Calculated properties

When Cs2RuI6 [Fm-3m, #225] (in the unit cell of Rb2RuI6) is calculated with r²SCAN, the mean distance to the closest neighbouring atom is 2.997 angstrom and the average of the 12 shortest interatomic distances from the Cs site is 4.003 angstrom.

We ran PET-OMat-S (machine-learned potential) on Fe4Ga3Ge [P4/mmm, #123] and found that its K_0 is 170 GPa.

When CoNi5Al [I4mm, #107] is calculated with GGA-PBEsol, the DOS near E_F (about ±0.2 eV) is 1.247 states/eV per atom, the near-E_F spin polarization is -66.27 % and the largest on-site spin moment is 1.682 μB.

When Li2AuBi [Cmcm] is calculated with r²SCAN, the formation energy per atom is -0.48 eV/atom.

When ordered Cd0.5Zn0.5Te [R3m, #160] (under biaxial strain of -2% in the (0001) plane) is calculated with optB88-vdW, the V/N is 32.2 Å³/atom.

When MnCo2InN [P4/mmm, #123] is calculated with PBEsol+SOC, the DOS near E_F (about ±0.2 eV) is 1.199 states/eV per atom, the largest on-site spin moment is 1.423 μB and the magnitude of the largest atomic orbital magnetic moment is 0.040 μB.

We ran DFT-LDA on CrB-type tantalum monoboride (under biaxial strain of +1% in the (001) plane) and found that its calculated bandgap energy is 0.00 eV. In the lab, unstrained TaB (Cmcm) shows a band gap of 0 eV (a metal, no gap).

We ran MVS on KLiIrCl6 [P312, #149] and found that its net spin moment is 0.11 Bohr magnetons per atom.

When LuAuSi [P-6m2, #187] (+0.75% uniaxial strain parallel to [0001]) is calculated with r²SCAN, the DOS near E_F (about ±0.2 eV) is 0.239 states/eV per atom.

When LuFeC2 [P4/nmm, #129] is calculated with r2SCAN+rVV10, the formation energy per atom is -0.32 eV/atom.

We ran HSE on Hf3Zr2TiAg6 [Cmm2, #35] and found that its V/N is 19.3 Å³/atom.

We ran r²SCAN on In4AlN4Sb [R3m, #160] (under biaxial strain of -2% in the (0001) plane) and found that its DOS near E_F (about ±0.2 eV) is 0.147 states/eV per atom, its E_strained − E_unstrained is 10.35 meV/atom and its mean in-plane normal stress in the tension-positive convention is -4.809 GPa.

When Sn2VS3Te3 [P3m1] is calculated with mBEEF (remark: doubtful: it includes the strain energy of another functional's geometry), the formation energy per atom is -0.32 eV/atom.

We ran PET-MAD-S 1.6 (machine-learned potential) on NaCaLaBr6 [P3, #143] and found that its V/N is 28.2 Å³/atom.

When Fe10CoPt [P-1] is calculated with HSE, the net spin moment is 2.63 Bohr magnetons per atom.

When BaWPO6 [P312, #149] is calculated with r²SCAN, the density ρ is 5.999 g/cm3, the mean distance to the closest neighbouring atom is 1.863 angstrom, the a-axis lattice constant is 5.026 angstrom, the c is 5.670 angstrom and the average of the 6 shortest interatomic distances from the W site is 1.966 angstrom.

We ran optB88-vdW on C2F6S [P21/m, #11] and found that its calculated bandgap energy is 4.32 eV.

We ran DFT-LDA on SiCl4 [I-43m] and found that its 50th-percentile optical transition energy is 10.04 eV and its reciprocal of the direction-averaged inverse hole effective mass is 2.873 m_e.

When Ni2AuAl5 [P2, #3] is calculated with SevenNet-l3i5 (machine-learned potential), the wavenumber of the lowest-lying optical phonon at the Brillouin zone centre (negative if imaginary) is 14.71 cm^-1.

When C14H12Cl6Si2 [P-1, #2] (under biaxial strain of +1.5% in the (001) plane) is calculated with rVV10 (remark: doubtful), the reciprocal of the direction-averaged inverse hole effective mass is 6.848 m_e.

When Cu6Ge [R-3m, #166] is calculated with r²SCAN, the V/N is 12.0 Å³/atom.

When CsPbSiO3F [P-6m2, #187] is calculated with r2SCAN-L, the reciprocal of the direction-averaged inverse hole effective mass is 0.878 m_e.

We ran PET-OMat-S (machine-learned potential) on HfCo2Ga [P4/mmm, #123] and found that its energy relative to the Fm-3m ordering is 76.83 meV/atom.

We ran AM05 on chalcopyrite CdSiAs2 [I-42d] (+2% uniaxial strain along [001], other dimensions held) and found that its calculated bandgap energy is 0.53 eV. In the lab, unstrained CdSiAs2 (I-42d) shows a band gap of 1.6 eV.

When Rh5AgP [P4/mmm, #123] is calculated with r²SCAN, the density ρ is 10.76 g/cm3, the mean distance to the closest neighbouring atom is 2.476 angstrom, the a-axis lattice constant is 3.891 angstrom, the c is 6.661 angstrom and the first-shell ⟨d⟩ at the Rh site is 2.608 angstrom.

When Zr5PtFe4 [P4/mmm, #123] (ferromagnetic (100) planes stacked antiferromagnetically) is calculated with GGA-PBEsol, the V/N is 15.8 Å³/atom.

We ran r2SCAN+rVV10 on WVSTe3 [P3m1] (on the lattice of WMoSTe3) and found that its mean distance to the closest neighbouring atom is 2.605 angstrom and its average of the 6 shortest interatomic distances from the V site is 2.611 angstrom.

When In5GaP4Sb2 [Pm, #6] is calculated with GGA-PBEsol, the formation energy per atom is -0.14 eV/atom.

When Mn8Ge [I4/mmm, #139] (under biaxial strain of +0.8% in the (001) plane) is calculated with HSE, the V/N is 10.7 Å³/atom.

We ran GGA-PBEsol on Pt2CuZn [Pmmm, #47] and found that its V/N is 13.6 Å³/atom.

When ordered W0.5Mo0.5O3 [P4/mmm, #123] (pressure: 5 GPa) is calculated with PET-OMAD-S (machine-learned potential), the V/N is 13.4 Å³/atom.

When Al3NiPt [P3m1, #156] is calculated with HSE (remark: without LO-TO splitting), the highest Γ-point phonon frequency is 383 cm^-1.